tetragonal Mg$_{3}$ZrAg$_{4}$ (P4/mmm, tetragonal)
functional: r2SCAN meta-GGA
cell volume per atom: 19 Å3/atom

triclinic CaZn$_{3}$V$_{4}$O$_{12}$ (P$\bar{1}$, triclinic)
functional: HSE06 hybrid DFT
largest sphere-integrated V moment magnitude: 0.82 μB

orthorhombic Y$_{2}$AlSe (Cmcm, orthorhombic)
functional: r2SCAN meta-GGA
imaginary dielectric function ε$_{2}$ (interband only) at 3 eV: 6.2
imaginary dielectric function ε$_{2}$ (interband only) at 5 eV: 7.7

orthorhombic Mg$_{3}$PdAg (Cmcm, orthorhombic)
functional: r2SCAN meta-GGA
remark: metallic, and in good metals electrons carry most of the heat
K/G: 2.33
longitudinal sound velocity v$_{L}$: 4.43 km s⁻¹
transverse wave speed c$_{T}$: 2.31 km s⁻¹
v$_{m}$: 2.59 km s⁻¹
Debye temperature θ$_{D}$: 295 K
minimal lattice thermal conductivity (k$_{min}$): 0.74 W/(m·K)

quadruple perovskite SmCu3Mn4O12
functional: HSE06 hybrid DFT
remark: 4f levels left out
calculated single-spin-channel band gap: 3.34 eV

monoclinic Zr$_{2}$Mn$_{2}$Si$_{2}$C (C2/m, monoclinic)
functional: r2SCAN meta-GGA
minimum Mn–C interatomic distance: 1.83 Å
minimum Mn–Si interatomic distance: 2.30 Å
minimum Zr–C interatomic distance: 2.42 Å

orthorhombic CeSb$_{2}$ (Cmce, orthorhombic)
functional: r²SCAN+rVV10
calculated electronic band gap: 0.0 eV
expt.: band gap 0 eV (a metal, no gap)

C10H13NO3 (P-1)
functional: r²SCAN+rVV10
E(VB) − E(VB−1): 0.01 eV

monoclinic MgVSiO$_{5}$ (Cc, monoclinic)
functional: r²SCAN+U
total magnetic moment per atom: 0.1 μB/atom

Sc(NH3)(NH2)F2 (P21/c)
functional: r²SCAN+rVV10 shifted to the HSE06 gap
refractive index n at 17° from [100] (λ = 589 nm): 1.58
n at 589 nm along the indicatrix axis 56° from the crystallographic c axis: 1.60
refractive index for 589 nm light polarised parallel to the b-axis: 1.60

triclinic C$_{2}$H$_{2}$CuN$_{3}$ (P$\bar{1}$, triclinic)
functional: r²SCAN+rVV10
modulus of rigidity (G): 12.6 GPa
elastic modulus (E): 34.2 GPa
Poisson's ratio: 0.35
volumetric mass density: 2.73 g/cc
K: 23.6 GPa
universal anisotropy: 14

monoclinic Sn$_{2}$PO$_{4}$ (C2, monoclinic)
functional: r²SCAN+rVV10
ħω_p (intraband, unscreened): 3.91 eV
lowest unscreened intraband plasma energy over electric-field directions: 0.35 eV
energy of the lowest plasmon mode: 4.04 eV
threshold photon energy ħω_ib for interband absorption: 5.12 eV
extent of the optically clear region above the plasmon energy: 1.08 eV
localized surface plasmon resonance quality factor −ε$_{1}$/ε$_{2}$ at 633 nm: 0.16

tetragonal Ba$_{2}$Mg$_{4}$InGa$_{3}$ (P$\bar{4}$m2, tetragonal)
functional: r2SCAN meta-GGA
N(E$_{F}$): 0.55 per eV per atom

rhombohedral Fe$_{4}$Rh (R$\bar{3}$m, rhombohedral)
functional: r2SCAN meta-GGA
spectral reflectance R(λ) at 450 nm: 49 %
spectral reflectance R(λ) at 550 nm: 56 %
spectral reflectance R(λ) at 633 nm: 59 %
spectral reflectance R(λ) at 650 nm: 60 %

hexagonal HfRu$_{6}$P$_{4}$ (P$\bar{6}$m2, hexagonal)
functional: r2SCAN meta-GGA
B$_{0}$: 266 GPa

cubic Rb$_{2}$ZnMnF$_{6}$ (Fm$\bar{3}$m, cubic)
functional: r²SCAN+U
ΔE$_{f}$: -2.9 eV per atom